{"compound": "molybdenum chromium sulfide (MoCrS6)", "space_group": "No. 6", "method": "HSE", "computed E_g [eV]": 0.71}
{"compound": "S3Sb2", "space_group": "No. 166", "system": "-1% (0001) biaxial strain", "measured": "unstrained S3Sb2 (Pnma): volume 24.37 Å³/atom (diffraction)", "method": "PBE+D3(BJ)", "volume per atom [Å^3/atom]": 23.4}
{"compound": "Ni3PSi5", "space_group": "No. 156", "method": "GGA-PBEsol", "computed E_g [eV]": 0.00}
{"compound": "Mo2SeS3", "space_group": "P3m1", "system": "+1.6% biaxial strain in the (0001) plane, other dimensions held", "method": "GFN1-xTB (tight binding)", "remark": "doubtful: it relaxed to a cell whose proportions differ from the given one's by over 8%", "direction-averaged hole mass m_h (harmonic mean) [m_e]": 1.235, "E_strain [meV per atom]": 5.183, "mean in-plane normal stress in the tension-positive convention [GPa]": 2.736}
{"compound": "hafnium zirconium tin sulfide (HfZr2SnS8)", "space_group": "No. 8", "method": "rev-vdW-DF2", "computed E_g [eV]": 0.63}
{"compound": "TiNbSiGe", "space_group": "Pmm2", "system": "+2% biaxial strain in the (001) plane", "method": "r²SCAN", "volume per atom [Å^3/atom]": 16.2}
{"compound": "anatase O2Ti", "space_group": "No. 141", "system": "-3% (001) biaxial strain", "measured": "unstrained O2Ti (I41/amd): volume 11.36 Å³/atom (diffraction)", "method": "GGA-PBEsol", "volume per atom [Å^3/atom]": 11.2}
{"compound": "antifluorite PRh2", "method": "r²SCAN", "density of electronic states g(E) within roughly 0.2 eV on either side of the Fermi level [states/eV per atom]": 0.304, "average Fermi velocity [10⁵ m/s]": 8.983}
{"compound": "ordered Sb2Se1.5Te1.5", "system": "free-standing 2D crystal, +4.5% in-plane biaxial strain", "method": "HSE06@PBE", "remark": "doubtful", "valence band maximum below the vacuum level [eV]": 5.44}
{"compound": "N2O3Zr3", "space_group": "No. 36", "system": "+1.5% (001) biaxial strain", "method": "GGA-PBEsol", "maximum first-shell bond length around zirconium [Å]": 2.465, "ε_⊥ (normal to the (001) plane) [%]": -1.100}
{"compound": "ordered YIn0.5Ga0.5O3", "space_group": "No. 164", "method": "GGA-PBEsol", "ρ [g cm⁻³]": 5.449, "mean nearest-neighbor separation [Å]": 2.169, "lattice parameter a [Å]": 3.556, "c-axis length [Å]": 12.76, "average distance from the Y site to its 5 nearest neighbors [Å]": 2.142}
{"compound": "BaCd2PSb", "space_group": "No. 156", "method": "MACE-MPA-0 (machine-learned potential)", "remark": "without LO-TO splitting", "highest-frequency Γ mode without LO–TO splitting [1/cm]": 198}